Simulation summary

- chalcopyrite magnesium silicon arsenide [I-42d, no. 122], (110) surface plane, 8.4 Å film: r2SCAN meta-GGA electron affinity (EA) 4.3 eV
- lead nickel tungstate [Fm-3m, no. 225]: WC magnetization M 0.2 Bohr magnetons per atom
- In5As2Sb3 [I-4m2, no. 119], (100) surface plane, 6.9 Å film: DFT (PBE) electron affinity (EA) 4.3 eV
- SnGeBi4Te8 [C2/m, no. 12]: HSE06 hybrid DFT computed lowest direct band-gap energy E_dir 0.769 eV
- Hf3ZrNb4N8 [P-6m2, no. 187]: DFT (PBE) (remark: doubtful: it includes the strain energy of another functional's geometry) formation energy referenced to the P3m1 phases of ZrNbN2 and HfNbN2 0.362 meV atom⁻¹
- In2GaAlAs4 [Pmm2], Cd substituting for Ga, 1 in 4: PET-MAD-S 1.6 (machine-learned potential) energy of substitution 0.7 eV
- Mn3Pd2Au [Cmmm, no. 65], (010) surface plane, 18.1 Å film: DFT (PBEsol) magnetization M 2.1 Bohr magnetons per atom
- GeSi3 [P2/m, no. 10], (001) surface plane, 6.8 Å film, hydrogen-capped: DFT (PBEsol) computed E_gap 1.0 eV
- In4GaPAs4 [I-4m2, no. 119], (100) surface plane, 4.2 Å film: DFT (PBEsol) mean nearest-neighbor separation 2.513 Å, film thickness (nucleus to nucleus) 2.984 Å, min. internuclear distance 2.404 Å
- GaIn5N6 [P3m1, no. 156]: DFT (PBE) lattice parameter along the a axis 3.524 Å, unit cell dimension c 17.17 Å
- YAuZn4 [P6/mmm], (11-20) surface, 6.6 Å film: DFT (PBEsol) (remark: doubtful: it includes the strain energy of another functional's geometry) γ_surf 1.7 J/m2
- TlYS2 [R-3m, no. 166], (11-20) surface plane, 7.9 Å film: vdW-DF-C09 γ_surf 0.9 J/m2
- Cd2PCl [R3m, no. 160]: r²SCAN+D4 volume 28 A^3/atom
- orthorhombic tridymite (SiO2) [C2221], (110) surface, 13.2 Å film: HSE06 hybrid DFT computed E_gap 3.2 eV; vs measured: bulk SiO2 (quartz, P3121): band gap = 9.0 eV (approximate)
- Ga2SiTe [P3m1], (11-20) surface, 8.3 Å film: DFT (PBEsol) E_vac − E_VBM 4.9 eV
- BiSbTeSe2, free-standing 2D crystal: PBE+D3(BJ) (remark: doubtful) electron affinity (EA) 5.3 eV
- Ge2SiN4 [Imma], Sb substituting for Ge (6-fold site), 1 in 8: PET-OMat-S (machine-learned potential) energy of substitution 2.3 eV
- Cu3BrI2 [Imm2], (100) surface, 6.3 Å film: DFT (PBE) E_vac − E_VBM 5.0 eV
- bismuth selenide iodide [Pnma, no. 62]: DFT-LDA average electron effective mass 0.23 m0
- Sb8Se5S7 [Pm, no. 6], neutral H interstitial (H_i), 40-atom cell, from the pure elements: r2SCAN meta-GGA (remark: doubtful: it includes the strain energy of another functional's geometry) formation energy E_f 1.0 eV
- LaNi2Si [R-3m, no. 166]: r2SCAN meta-GGA volume 17 A^3/atom; vs measured: volume = 17.63 Å³/atom (293 K, diffraction)
- La4MnFe3Si4 [I-42m]: DFT (PBE) (remark: doubtful: it includes the strain energy of another functional's geometry) formation enthalpy -0.5 eV/atom
- CrSi2-type tantalum digermanide, (0001) surface plane, 9.0 Å film: DFT (PBE) work function Φ 4.2 eV
- TiSiN2O [P2_1, no. 4]: SevenNet-l3i5 (machine-learned potential) formation enthalpy -1.8 eV/atom